Q: What does PET-OMat-S (machine-learned potential) give for tetragonal aluminum indium nitride (Al2InN3) (No. 139)?
A: The volume per atom is 10 Å³/atom.

Task: estimate the PBE+D3(BJ) result for B1 LiCl (+1% biaxial strain in the (001) plane).
Answer: calculated lowest direct bandgap 6.565 eV
Experimentally, unstrained LiCl (NaCl structure, Fm-3m) has a band gap of 9.4 eV.

Task: estimate the DFT-LDA result for rutile TiO2 (at 12 GPa) (remark: doubtful).
Answer: electron band mass 0.74 mₑ
Experiment gives TiO2 (anatase, I41/amd) at ambient pressure an electron mass of 1 m_e (approximate).

Q: What does SevenNet-l3i5 (machine-learned potential) give for rhombohedral lithium bismuth oxide (LiBiO3) (No. 167) (at 7.5 GPa)?
A: The volume per atom is 12 Å³/atom.

Task: estimate the PW91 result for LiMnBi2 (P4/nmm) (remark: not the ground state).
Answer: net magnetization 0.8 μB/atom

Task: estimate the PBE+D3(BJ) result for orthorhombic tantalum molybdenum selenide (TaMoSe4) (No. 59) (+1.5% biaxial strain in the (010) plane).
Answer: calculated VBM–CBM gap 0.0 eV

Q: What does GGA-PBE give for LiBeAs (P63/mmc) (on the lattice of LiBeSb)?
A: The mean NN distance is 2.621 Å and the average As-site bond length (3 nearest neighbors) is 2.377 Å.

Task: estimate the GGA-PBEsol result for orthorhombic tantalum niobium nitride (TaNb2N3) (No. 38) (+1% uniaxial strain along [100]).
Answer: electronic DOS in a window of about ±0.4 eV centered on the Fermi energy 0.196 states/eV per atom

Q: What does GGA-PBE give for rhombohedral indium aluminum antimonide (InAlSb2) (No. 160) (+1.5% biaxial strain in the (0001) plane, other dimensions held)?
A: The hole effective mass (harmonic mean over directions) is 0.057 mₑ.

Q: What does PBEsol+D3(BJ) give for orthorhombic InBPAs (No. 25)?
A: The electronic DOS in a window of about ±0.2 eV centered on the Fermi energy is 0.100 states/eV per atom.

Q: What does r²SCAN give for α-quartz SiO2 (No. 154) (-0.5% biaxial strain in the (0001) plane)?
A: The calculated lowest direct bandgap is 6.902 eV.
As measured, unstrained SiO2 (P42/mnm) has an optical gap of 8.75 eV (single crystal, 290 K, optical absorption threshold).

Q: What does MACE-MPA-0 (machine-learned potential) give for rutile MgF2 (No. 136) (on the lattice of FeF2)?
A: The c44 is 34.26 GPa.
In experiments on unstrained MgF2 (P42/mnm), the C44 is 55.4 GPa (single crystal).

Task: estimate the DFT-LDA result for tetragonal Ba2F2ClI (No. 99) (+0.5% uniaxial strain along [110]).
Answer: volume per atom 24 Å³/atom

Task: estimate the MACE-MPA-0 (machine-learned potential) result for monoclinic zirconium titanium chromium nitride (Zr3Ti3CrN7) (No. 8).
Answer: formation energy -1.5 eV per atom

Q: What does GGA-PBEsol give for Ag2CuSn (Pm)?
A: The shortest Cu–neighbor distance in the first coordination shell is 2.703 Å and the maximum first-shell bond length around copper is 3.055 Å.

Task: estimate the DFT-LDA result for rhombohedral ReSeTe (No. 160).
Answer: electronic DOS in a window of about ±0.2 eV centered on the Fermi energy 0.771 states/eV per atom and mean Fermi speed 3.240 10⁵ m/s

Q: What does GGA-PBEsol give for tetragonal barium palladium phosphide (BaPd2P2) (No. 139) (started as I4/mmm)?
A: The formation energy is -0.8 eV per atom.

Q: What does r2SCAN+SOC give for Li4GaBSb2 (R-3m) (at 1.5 GPa)?
A: The electronic DOS in a window of about ±0.4 eV centered on the Fermi energy is 0.193 states/eV per atom.

Task: estimate the DFT-LDA result for ZnCdPbO3 (P4mm) (at 6 GPa).
Answer: calculated VBM–CBM gap 0.0 eV

Task: estimate the AM05 result for trigonal lanthanum aluminum oxide (LaAlO3) (No. 164).
Answer: hole effective mass (harmonic mean over directions) 1.429 mₑ

Task: estimate the GGA-PBE result for Fe2NiB3 (Cmcm) (-1.5% biaxial strain in the (001) plane).
Answer: maximum first-shell bond length around boron 2.172 Å and perpendicular strain ε⊥ along the (001) normal 1.583 %

Q: What does HSE06@PBE give for monoclinic Sn5S3Se7 (No. 8) (+4.5% shear strain between [010] and [100])?
A: The calculated VBM–CBM gap is 1.1 eV.

Q: What does GGA-PBE give for monoclinic Ag6STeI2 (No. 5) (-1.5% uniaxial strain along [001])?
A: The maximum first-shell bond length around silver is 3.041 Å and the mean ε_trans is 0.715 %.

Q: What does GW (G0W0 from PBE) give for 2H-YCuO2 (at 12 GPa)?
A: The calculated VBM–CBM gap is 3.7 eV.
Experiment gives YCuO2 (phase not stated) at ambient pressure an optical gap of 3.5 eV.

Task: estimate the GGA-PBEsol result for tetragonal Mg4S2TeSe (No. 115).
Answer: hole effective mass (harmonic mean over directions) 0.661 mₑ

Task: estimate the r²SCAN result for cubic ScZrCo4 intermetallic (No. 216) (remark: doubtful: it includes the strain energy of another functional's geometry).
Answer: formation energy -0.2 eV per atom

Q: What does GGA-PBE give for an atomically thin sheet of silver chloride (AgCl)?
A: The calculated lowest direct bandgap is 2.102 eV.

Task: estimate the GGA-PBE result for MoB4 (Immm) (+2% biaxial strain in the (001) plane).
Answer: volume per atom 9 Å³/atom

Task: estimate the DFT-LDA result for an atomically thin sheet of GeCrTe3 (+2.4% biaxial strain in its plane).
Answer: net magnetization 0.6 μB/atom

Task: estimate the GGA-PBEsol result for cubic Cs2GeI6 (No. 225) (remark: doubtful).
Answer: c11 6.52 GPa, c12 9.28 GPa and c44 5.03 GPa

Q: What does PBE+D3 give for rhombohedral indium aluminum gallium oxide (InAl2GaO6) (No. 146) (+3% biaxial strain in the (0001) plane)?
A: The total energy per atom referenced to zero strain is 24.30 meV/atom and the average in-plane stress (tensile positive) is 12.48 GPa.

Q: What does PET-OMAD-S (machine-learned potential) give for hexagonal molybdenum phosphide (MoP) (No. 194) (-3% uniaxial strain along [1-100])?
A: The volume per atom is 14 Å³/atom.
In experiments on unstrained MoP (P-6m2), the volume is 14.35 Å³/atom (diffraction).